{"compound": "ZrPtGe", "space_group": "F-43m", "method": "PBEsol", "cell parameter a [Å]": 6.133, "density [g cm⁻³]": 10.33, "average nearest-neighbor distance ⟨dNN⟩ [Å]": 2.656}
{"compound": "SiGe5N8", "space_group": "Pm", "system": "-1% biaxial strain in the (010) plane", "method": "PBEsol", "cell parameter a [Å]": 7.888, "b [Å]": 3.067, "lattice constant c [Å]": 7.903, "density [g cm⁻³]": 5.041, "average nearest-neighbor distance ⟨dNN⟩ [Å]": 1.798, "shortest Si–neighbor distance in the first coordination shell [Å]": 1.727}
{"compound": "AlB₂N₂P", "space_group": "Cm", "method": "PBE+D3(BJ)", "θD from the mean sound velocity [K]": 653.9}
{"compound": "LaYSc₂O₆", "space_group": "P4/mmm", "method": "SevenNet-0 (machine-learned potential)", "E_form [eV atom⁻¹]": -3.24}
{"compound": "PdNi3", "space_group": "Fm-3m", "method": "PBE", "wavenumber of the lowest-lying optical phonon at the Brillouin zone centre (negative if imaginary) [1/cm]": 164.7}
{"compound": "Li₂Br₃", "space_group": "R-3c", "system": "at a pressure of 8 GPa", "method": "PBEsol", "mean atomic volume [Å3/atom]": 18.3}
{"compound": "rokühnite (H₄FeO₂Cl₂)", "system": "+1.5% equibiaxial strain in (010)", "method": "r2SCAN", "magnetization M [Bohr magnetons per atom]": 0.44, "experimental value": "unstrained H4FeO2Cl2 (C2/m): saturation moment per atom = 0.4722 μB (in a saturating field, 4 K, static-field magnetization)"}
{"compound": "Sn2Ge5Si", "space_group": "R3m", "system": "-3% biaxial strain in the (0001) plane", "method": "GFN1-xTB (tight binding)", "strain energy [meV/atom]": 13.28, "average in-plane stress (tensile positive) [GPa]": -2.563}
{"compound": "Fe₅Co₄Mn", "space_group": "P4/mmm", "method": "PBEsol", "density [g cm⁻³]": 8.674, "average nearest-neighbor distance ⟨dNN⟩ [Å]": 2.416, "cell parameter a [Å]": 2.793, "lattice constant c [Å]": 13.99, "mean distance between the manganese site and the 12 closest atoms [Å]": 2.538}
{"compound": "AuCoSn₂", "space_group": "P3m1", "method": "PET-OMat-S (machine-learned potential)", "C44 [GPa]": 43.31, "Poisson's ratio (Hill)": 0.343, "vL (polycrystal) [km/s]": 3.597, "polycrystalline transverse sound velocity [km/s]": 1.760, "θD from the mean sound velocity [K]": 216.5}
{"compound": "MgCdZnS₃", "space_group": "P3m1", "method": "r²SCAN+D3(BJ)", "me* [m_0]": 0.21}
{"compound": "ZrTaCN", "space_group": "P3m1", "system": "-1% equibiaxial strain in (0001)", "method": "PBE", "density of states N(E) averaged over approximately EF ± 0.2 eV [states/eV per atom]": 0.229, "average band velocity magnitude at EF [10⁵ m/s]": 5.338, "strain energy [meV/atom]": 4.728, "average in-plane stress (tensile positive) [GPa]": -6.245}
{"compound": "B₃PAs₂", "space_group": "Imm2", "method": "GLLB-SC", "hole conductivity effective mass (directional harmonic mean) [m_0]": 0.260}
{"compound": "ordered SbOCl₀.₅Br₀.₅", "system": "atomically thin sheet, +1.2% in-plane uniaxial strain perpendicular to the shortest lattice vector", "method": "PET-OMat-S+D3(BJ) (machine-learned potential)", "strain energy [meV/atom]": 0.403, "in-plane uniaxial stress (+ tensile, − compressive) [N/m]": 0.420}
{"compound": "NbWAs₂P₂", "space_group": "Cm", "method": "r2SCAN", "density of states N(E) averaged over approximately EF ± 0.2 eV [states/eV per atom]": 0.439}
{"compound": "WSTe", "space_group": "Pm", "method": "r2SCAN", "density of states N(E) averaged over approximately EF ± 0.4 eV [states/eV per atom]": 0.245}
{"compound": "InAl₂As₃", "space_group": "Imm2", "method": "HSE06@PBE", "calculated VBM–CBM gap [eV]": 1.82}
{"compound": "YSc₂InN₄", "space_group": "Cccm", "method": "PBEsol", "E_form [eV atom⁻¹]": -1.41}
{"compound": "In₂GaYN₄", "space_group": "I-4", "method": "SevenNet-l3i5 (machine-learned potential)", "remark": "without LO-TO splitting", "ω_max(Γ) [1/cm]": 576}
{"compound": "ordered Mg₀.₅Zn₀.₅SiO₃", "space_group": "R3", "method": "PBEsol", "mean atomic volume [Å3/atom]": 8.9}
{"compound": "rhombohedral cesium lead trifluoride", "method": "PET-MAD-S 1.6 (machine-learned potential)", "E_form [eV atom⁻¹]": -2.73}
{"compound": "AlB2-type yttrium diboride", "space_group": "P6/mmm", "method": "r2SCAN", "mean atomic volume [Å3/atom]": 12.1, "experimental value": "volume = 12.12 Å³/atom (diffraction)"}
{"compound": "InGa₂As₃", "space_group": "P6₃mc", "method": "r2SCAN", "mean atomic volume [Å3/atom]": 24.7}
{"compound": "BaYMn₂O₅", "space_group": "P4/mmm", "method": "RPBE", "remark": "not the ground state; doubtful: it includes the strain energy of another functional's geometry", "E_form [eV atom⁻¹]": -2.16}